Simulation summary

| Formula | Space group | measured | Functional | Result |
|---|---|---|---|---|
| ordered In0.4Ga0.6Sb | R3m | - | MACE-MPA-0 (machine-learned potential) | E_form -0.13 eV atom⁻¹ |
| manganese(II) oxide (MnO) | I-4m2 | MnO (rocksalt with rhombohedral distortion below the Neel temperature, Fm-3m): ordered moment 4.892 μB (for Mn) | r²SCAN+rVV10 | maximum atom-resolved spin moment 3.659 μB |